DFT results

[r²SCAN] CdSnPAs (I212121) (remark: without LO-TO splitting): highest phonon wavenumber at q = 0 (without LO–TO splitting) = 324 cm^-1
[TASK] cadmium zinc telluride (CdZn₃Te₄) (R3m, rhombohedral): computed E_gap = 2.17 eV
[HSE06] rock salt lead monoselenide, +1% biaxial strain in (110), no Poisson relaxation: computed E_gap = 0.74 eV; vs experiment: unstrained PbSe (halite, Fm-3m): band gap = 0.26 eV (298 K)
[r²SCAN] Gd₂Ni₂Si₅Ge (Amm2, orthorhombic): longitudinal sound speed in the polycrystalline material = 5.584 km s⁻¹, polycrystalline transverse sound velocity = 3.175 km s⁻¹, θ_D from elastic constants = 415.5 K
[G0W0+BSE] tellurium(VI) oxide (R3̄c, rhombohedral), +1.6% strain applied along the [0001] axis: n_BSE(589 nm) = 2.098
[LDA] ZrHfZn (I4mm): heat of formation = -0.18 eV atom⁻¹
[r²SCAN] Ba2MgB2O6 (R-3m): a = 5.352 Å, unit-cell edge length c = 16.57 Å, ρ = 5.050 g/cm³, average nearest-neighbor distance ⟨d_NN⟩ = 1.698 Å; vs experiment: a = 5.343, c = 16.52 Å (diffraction)
[PET-MAD-S 1.6 (machine-learned potential)] barium copper sulfide (Ba₂Cu₃S₅) (Cmmm, orthorhombic), (001) in-plane biaxial strain of +2%: softest optical mode frequency at q = 0 (negative if unstable) = 38.50 cm^-1
[r²SCAN] alpha-silver aluminium oxide, (101̄0) in-plane biaxial strain of +0.8%: static dielectric constant = 10.1
[GFN1-xTB (tight binding)] WZ indium monophosphide, [112̄0], [0001] shear strain component = +1.5%: softest optical mode frequency at q = 0 (negative if unstable) = 46.02 cm^-1
[r2SCAN+SOC] nickel monogermanide (P2₁3, cubic) (remark: doubtful: the average over energy may be far from the value at the Fermi level itself, and can even change the other way): DOS within ~0.2 eV of E_F = 0.381 states/eV per atom
[r²SCAN] Sc2YN3 (P21/m) (remark: doubtful): electron band mass = 0.23 m_0
[LDA] Pb₃CdS₂Se₂ (R3m, rhombohedral): heat of formation = -0.55 eV atom⁻¹
[PET-MAD-S 1.6 (machine-learned potential)] rock salt strontium monoxide, uniaxial ε_[111] = -2.4%, ε_⊥ = 0: strain energy = 5.148 meV/atom, uniaxial stress σ (positive in tension) = -3.961 GPa
[HSE06] Tl2In3P3S3 (Pm): softest optical mode frequency at q = 0 (negative if unstable) = 27.08 cm^-1
[HSE06] TaAu₃ intermetallic (Pmmn, orthorhombic): computed E_gap = 0.00 eV